{"compound": "SnSrTe2", "space_group": "No. 8", "method": "PET-OMAD-S (machine-learned potential)", "remark": "without LO-TO splitting", "highest optical phonon frequency at Γ [cm⁻¹]": 143}
{"compound": "Ge6S5Se", "space_group": "No. 12", "method": "PBEsol", "remark": "without LO-TO splitting", "highest optical phonon frequency at Γ [cm⁻¹]": 229}
{"compound": "CdCu2SiS4", "space_group": "No. 7", "system": "on the lattice of Cu2ZnSiS4", "method": "r2SCAN", "remark": "without LO-TO splitting", "highest optical phonon frequency at Γ [cm⁻¹]": 554}
{"compound": "lithium niobate-type FeTiO3", "method": "PBEsol", "remark": "without LO-TO splitting", "highest optical phonon frequency at Γ [cm⁻¹]": 637, "measured": "FeTiO3 (ilmenite, R-3): highest zone-centre phonon 681.7 cm⁻¹ (300 K, Raman spectroscopy)"}
{"compound": "rock-salt HfC", "space_group": "No. 225", "system": "+2% biaxial strain in the (111) plane", "method": "PET-OMAD-S (machine-learned potential)", "remark": "without LO-TO splitting", "highest optical phonon frequency at Γ [cm⁻¹]": 382}
{"compound": "AlScN2", "space_group": "No. 123", "system": "at 1.5 GPa", "method": "PBEsol", "remark": "without LO-TO splitting", "highest optical phonon frequency at Γ [cm⁻¹]": 637}
{"compound": "Mg3Te2Se", "space_group": "No. 71", "method": "r2SCAN+D3(BJ)", "remark": "without LO-TO splitting", "highest optical phonon frequency at Γ [cm⁻¹]": 236}
{"compound": "ZnAg4", "space_group": "No. 71", "method": "PET-MAD-S 1.6 (machine-learned potential)", "remark": "without LO-TO splitting", "highest optical phonon frequency at Γ [cm⁻¹]": 157}
{"compound": "Be2HgSSe2", "space_group": "Cmc21", "method": "r2SCAN", "remark": "without LO-TO splitting", "highest optical phonon frequency at Γ [cm⁻¹]": 524}
{"compound": "Ca4AsSbO", "space_group": "No. 107", "method": "r2SCAN+D3(BJ)", "remark": "without LO-TO splitting", "highest optical phonon frequency at Γ [cm⁻¹]": 396}
{"compound": "PdYP", "space_group": "No. 194", "method": "PBEsol", "remark": "without LO-TO splitting", "highest optical phonon frequency at Γ [cm⁻¹]": 325}
{"compound": "PdAu2Zn2", "space_group": "R-3m", "system": "-1% biaxial strain in the (0001) plane", "method": "MACE-MPA-0 (machine-learned potential)", "remark": "without LO-TO splitting", "highest optical phonon frequency at Γ [cm⁻¹]": 164}
{"compound": "InHg2AgSe4", "space_group": "No. 121", "method": "r2SCAN", "remark": "without LO-TO splitting", "highest optical phonon frequency at Γ [cm⁻¹]": 200}
{"compound": "Zn2IrCd", "space_group": "No. 119", "method": "PBEsol", "remark": "without LO-TO splitting", "highest optical phonon frequency at Γ [cm⁻¹]": 201}
{"compound": "Pd4Se", "space_group": "No. 114", "method": "HSE06", "remark": "without LO-TO splitting", "highest optical phonon frequency at Γ [cm⁻¹]": 224}
{"compound": "BeNaN", "space_group": "No. 194", "method": "LDA", "remark": "without LO-TO splitting", "highest optical phonon frequency at Γ [cm⁻¹]": 825}
{"compound": "InLaS2", "space_group": "No. 166", "method": "MACE-MPA-0 (machine-learned potential)", "remark": "without LO-TO splitting", "highest optical phonon frequency at Γ [cm⁻¹]": 232}
{"compound": "Sc3LuS4F4", "space_group": "No. 107", "method": "PBEsol", "remark": "without LO-TO splitting", "highest optical phonon frequency at Γ [cm⁻¹]": 426}
{"compound": "KRbO6", "space_group": "No. 12", "method": "MACE-MPA-0 (machine-learned potential)", "remark": "doubtful: it relaxed to a cell whose proportions differ from the given one's by over 8%; without LO-TO splitting", "highest optical phonon frequency at Γ [cm⁻¹]": 1259}
{"compound": "FeCoNi2", "space_group": "P4/mmm", "system": "+1% biaxial strain in the (001) plane", "method": "PBEsol", "remark": "without LO-TO splitting", "highest optical phonon frequency at Γ [cm⁻¹]": 281}
{"compound": "AgAu5", "space_group": "No. 65", "system": "+0.5% uniaxial strain along [010]", "method": "PBEsol", "remark": "without LO-TO splitting", "highest optical phonon frequency at Γ [cm⁻¹]": 158}
{"compound": "Hf3C2N", "space_group": "P-3m1", "method": "MACE-MPA-0 (machine-learned potential)", "remark": "without LO-TO splitting", "highest optical phonon frequency at Γ [cm⁻¹]": 576}
{"compound": "Sc2Te", "space_group": "No. 139", "system": "+1.5% biaxial strain in the (001) plane", "method": "r2SCAN", "remark": "without LO-TO splitting", "highest optical phonon frequency at Γ [cm⁻¹]": 276}
{"compound": "CuPdLa2Ge2", "space_group": "No. 187", "method": "PBEsol", "remark": "without LO-TO splitting", "highest optical phonon frequency at Γ [cm⁻¹]": 233}
{"compound": "AlScMg2", "space_group": "No. 123", "method": "HSE06", "remark": "without LO-TO splitting", "highest optical phonon frequency at Γ [cm⁻¹]": 290}
{"compound": "Pd2VNb", "space_group": "No. 123", "system": "on the lattice of TaNbPd2", "method": "MACE-MPA-0 (machine-learned potential)", "remark": "without LO-TO splitting", "highest optical phonon frequency at Γ [cm⁻¹]": 175}
{"compound": "white tin (Sn)", "system": "-1.2% uniaxial strain along [100]", "method": "HSE06", "remark": "without LO-TO splitting", "highest optical phonon frequency at Γ [cm⁻¹]": 132, "measured": "unstrained Sn (beta-Sn, body-centred tetragonal, I41/amd): highest zone-centre phonon 125.1 cm⁻¹ (300 K, Raman scattering)"}
{"compound": "In3Ga2As2Bi3", "space_group": "No. 160", "system": "on the lattice of In3Ga2As2Sb3", "method": "r2SCAN", "remark": "without LO-TO splitting", "highest optical phonon frequency at Γ [cm⁻¹]": 248}
{"compound": "YP5", "space_group": "P21/m", "system": "-0.8% uniaxial strain along [010]", "method": "MACE-MPA-0 (machine-learned potential)", "remark": "without LO-TO splitting", "highest optical phonon frequency at Γ [cm⁻¹]": 370}
{"compound": "ZnPb3S2Se2", "space_group": "No. 160", "method": "PBEsol", "remark": "without LO-TO splitting", "highest optical phonon frequency at Γ [cm⁻¹]": 233}
{"compound": "SrCaMg4Si2Sn2", "space_group": "No. 38", "system": "on the lattice of SrCaMg4Ga2Sn2", "method": "r2SCAN", "remark": "without LO-TO splitting", "highest optical phonon frequency at Γ [cm⁻¹]": 302}
{"compound": "TiNaKF6", "space_group": "No. 149", "system": "+3% biaxial strain in the (10-10) plane", "method": "r2SCAN", "remark": "without LO-TO splitting", "highest optical phonon frequency at Γ [cm⁻¹]": 591}